## LiPaF6 (Fm-3m), gap: own, wavelength: 589, thickness: 500
r2SCAN with independent particles and r2SCAN's gap, at 589 nm results
refractive index at 589 nm (for photon energies below the direct gap): 1.51
refractive-index anisotropy Δn at 589 nm (when below the direct energy gap): 0.000

## Th$_{2}$SnPo (R$\bar{3}$m)
anisotropic Eliashberg theory in PBEsol results
anisotropic Eliashberg T$_{c}$: 0.0 K

## LaBiNb2O8 (C2)
PBEsol, of the electrons alone, at long wavelengths results
real part of the refractive index: 2.426
double refraction: 0.182

## silver niobium oxide (Ag$_{2}$Nb$_{4}$O$_{11}$) (R3c)
at 0 K, r2SCAN results
largest linear electro-optic coefficient at constant strain: 49.91 pm/V
maximum clamped electro-optic figure of merit n³r: 763.9 pm/V
clamped n³r/ε in the optimal direction (ε parallel to the applied field): 12.00 pm/V

## lanthanum ruthenium silicide (LaRuSi$_{2}$) (P2$_{1}$/m)
DFT-r2SCAN results
net magnetization: 0.0 Bohr magnetons per atom

## MgPd (P4/mmm)
DFT-r2SCAN results
electrical resistivity at 300 K: 5 μΩ-cm

## rhombohedral aluminum fluoride
r2SCAN+rVV10 results
volume: 10 A^3/atom
measured: volume 10.90 Å³/atom (diffraction)

## magnesium silver antimonide (Mg$_{5}$Ag$_{3}$Sb) (P6$_{3}$/mcm)
DFT-r2SCAN results
E$_{f}$: -0.1 eV per atom

## Nb-Co-Ga compound Nb$_{2}$CoGa$_{8}$ (P4/mmm)
DFT (LDA) results
E$_{f}$: -0.2 eV per atom

## thallium bismuth sulfide (TlBiS$_{2}$) (P6$_{3}$/mmc)
DFT-r2SCAN results
E$_{f}$: -0.5 eV per atom

## Y$_{2}$AsO$_{4}$(N$_{3}$) (C2)
r2SCAN+rVV10 results
E$_{f}$: -2.1 eV per atom

## Y-Ga-Al compound YGaAl (P$\bar{6}$m2)
phonons alone in PBEsol, at 300 K results
300 K mean free path of conduction electrons: 6.9 nm